Simulation summary

rhombohedral SnMgPb2Te4 (#160) | HSE06 | calculated lowest direct bandgap 0.887 eV | hole effective mass (harmonic mean over directions) 0.129 mₑ
HgBe3S2Se2 (Pmm2), +1.6% biaxial strain in the (001) plane | evGW0@r²SCAN | calculated lowest direct bandgap 2.872 eV
SrSnSe2 (R-3m) | GW (G0W0@r²SCAN) | calculated lowest direct bandgap 1.770 eV
Hg4Zn4S7Se (P3m1) | HSE06 | calculated lowest direct bandgap 0.694 eV
tetragonal InNaRb2F6 (#87), +3.6% biaxial strain in the (110) plane | HISS+SOC | calculated lowest direct bandgap 8.702 eV
B7N4As3 (I-4m2) | HSEsol | calculated lowest direct bandgap 0.753 eV
AlGeTe3 (P-31m), on the lattice of AlSiTe3 | LDA | calculated lowest direct bandgap 0.952 eV
stannite Cu2HgSiTe4 (I-42m), +1.6% uniaxial strain along [100], other dimensions held | PBE0+SOC | calculated lowest direct bandgap 1.184 eV | energy relative to the unstrained structure 1.614 meV atom⁻¹ | uniaxial stress σ (positive in tension) 1.140 GPa
rock-salt CaO, -3% uniaxial strain along [110] | HSE06 | calculated lowest direct bandgap 5.581 eV [observed: unstrained CaO (NaCl structure, Fm-3m): smallest direct gap 6.88 eV (2 K, at X)]
trigonal Zn2CaSe3 (#156) | sX-LDA | calculated lowest direct bandgap 2.156 eV
tetragonal ZrBaN2 (#122) | LDA | calculated lowest direct bandgap 2.089 eV [observed: ZrBaN2 (P4/nmm): smallest direct gap 1.99 eV (298 K, diffuse reflectance)]
orthorhombic Al2GaScN4 (#25), +1% biaxial strain in the (001) plane | HSE06 | calculated lowest direct bandgap 3.861 eV
cubic GaAuZr (#216), +1.5% uniaxial strain along [001], other dimensions held | WC | calculated lowest direct bandgap 0.520 eV
Hf3SeS5 (R3) | rVV10 | calculated lowest direct bandgap 1.456 eV [observed: Hf3SeS5 (alloy, P-3m1): band gap 1.73 eV (300 K, optical absorption edge)]
Sc4InN5 (I4/m) | HSE06 | calculated lowest direct bandgap 2.519 eV
tetragonal ZrHfO4 (#119), at 7.5 GPa | MS-B86bl | calculated lowest direct bandgap 4.677 eV